PtZnAl4 (space group I422), -0.8% [001] uniaxial strain by DFT-LDA => average transverse strain 0.214 %
Mg2CdZnTe4 (space group Cm) by r²SCAN+D3(BJ)-ATM (remark: doubtful: it includes the strain energy of another functional's geometry) => energy relative to the Pm ordering with 46% unlike pairs -0.641 meV/atom
barium tritelluride (space group P-421m), -1.2% [100] uniaxial strain by DFT (PBEsol) => average volume per atom 33.2 Å³ per atom
ZrPtS4 (space group C2/m) by PBE+D3(BJ) => average volume per atom 20.3 Å³ per atom
SiZrO4 (space group P21/c), pressurized to 3 GPa by rigid-ion Morse (force field) => average volume per atom 10.3 Å³ per atom [measured: SiZrO4 (I41/amd) at ambient pressure: volume 10.97 Å³/atom (diffraction)]
TaNbP2 (space group Cm) by r²SCAN+rVV10 => D(E) averaged from about 0.2 eV below to about 0.2 eV above EF 0.160 states/eV per atom
Ga3Al3As5Sb (space group Cm) by PBE+D3(BJ) => E_f -0.31 eV/atom
LiBeAs (space group P4/nmm) by PBE+D3(BJ) => modulus of rigidity (Hill average) 41.14 GPa, aggregate Young's modulus Y (VRH) 101.1 GPa, elastic tensor component C11 173.4 GPa, elastic tensor component C12 5.73 GPa, elastic tensor component C13 24.52 GPa
NbMoSe4, isolated sheet by r2SCAN meta-GGA => WF 5.64 eV
Li3Ag3PAs (space group P3m1) by DFT (PBEsol) => unit cell dimension a 4.387 Å, c-axis length 7.816 Å, calculated density 5.740 g/cm³, average nearest-neighbour interatomic distance 2.567 Å, d_min(Ag–first shell) 2.535 Å, d_max from Ag to its first coordination shell 2.948 Å
In2Ga3Sb5 (space group I-4m2) by PET-OMat-S+D3(BJ) (machine-learned potential) (remark: without LO-TO splitting) => highest-frequency Γ mode without LO–TO splitting 215 cm^-1
Ge3Si (space group P-6m2) by DFT (PBEsol) => average volume per atom 22.2 Å³ per atom
HfZrV2O8 (space group C222) by DFT (PBE) => computed band gap Eg 0.00 eV
YLuO3 (space group P21/m) by MACE-MPA-0+D3(BJ) (machine-learned potential) => average volume per atom 13.0 Å³ per atom
SnGe2SiO8 (space group C2/m), biaxial ε∥ = +1%, (001) plane by MS2 => reciprocal of the direction-averaged inverse hole effective mass 1.434 m_e
Mg3Se2Te (space group P3m1), biaxial ε∥ = -1.5%, (0001) plane by WC => E(ε) − E(0) 2.853 meV/atom, half-trace of the in-plane stress tensor (compression negative) -1.068 GPa